Computed values

When calcium indium sulfide (space group Cccm, no. 66) is calculated with DFT-r2SCAN (remark: without LO-TO splitting), the top zone-centre optical mode is 375 cm^-1.
When Ca1 Ge1 Zn1 (space group P4/nmm, no. 129) is calculated with DFT-r2SCAN, the volume is 21 Å³/atom.
We ran DFT-PBEsol on MgAl8 (space group I4/mmm) and found that its mass density is 2.643 g/cc, its mean nearest-neighbor separation is 2.834 Å, its unit-cell edge length a is 8.618 Å, its lattice parameter c is 4.063 Å and its average distance from the Al site to its 12 nearest neighbors is 2.870 Å.
We ran DFT-r2SCAN on rhombohedral perovskite potassium metaniobate (ε_biax = +2% in the (0001) plane, all other strains zero) and found that its energy relative to the unstrained structure is 9.532 meV per atom and its average in-plane stress (tensile positive) is 5.494 GPa.
We ran HISS on In1 La7 (space group Fm-3m, no. 225) and found that its calculated bandgap is 0.0 eV.
Experiment gives Au2O3 (Fdd2) a density of 11.33 g/cm³ and a = 10.52, b = 12.827, c = 3.838 Å (diffraction, on the paper's own axes). We ran DFT-r2SCAN on gold sesquioxide (space group Fdd2, no. 43) and found that its mass density is 11.05 g/cc and its lattice parameter c is 3.903 Å.
When Au2 In1 Sb1 (space group Pm, no. 6) (under uniaxial strain of -1.5% in the [010] direction) is calculated with rev-vdW-DF2, the average DOS within approximately ±0.2 eV of the Fermi level is 0.408 states/eV per atom, the average Fermi velocity is 8.673 10⁵ m/s, the energy relative to the unstrained structure is 0.596 meV per atom and the uniaxial stress (+ tensile, − compressive) is -0.515 GPa.
When Br4 Fr2 I1 Sb1 (space group I4mm, no. 107) is calculated with DFT-r2SCAN (remark: without LO-TO splitting), the top zone-centre optical mode is 195 cm^-1.
When AgBiSTe (space group R3m) is calculated with DFT-r2SCAN (remark: without LO-TO splitting), the top zone-centre optical mode is 183 cm^-1.
We ran DFT-PBEsol on Bi1 Br6 Mg1 Tl1 (space group P312, no. 149) (remark: without LO-TO splitting) and found that its top zone-centre optical mode is 233 cm^-1.
When massicot (plumbous oxide) (-1% (100) biaxial strain) is calculated with r2SCAN+rVV10 (remark: without LO-TO splitting), the top zone-centre optical mode is 442 cm^-1.
When Al1 Lu1 (space group Pm-3m, no. 221) is calculated with DFT-r2SCAN, the average DOS within approximately ±0.2 eV of the Fermi level is 0.368 states/eV per atom and the average Fermi velocity is 6.921 10⁵ m/s.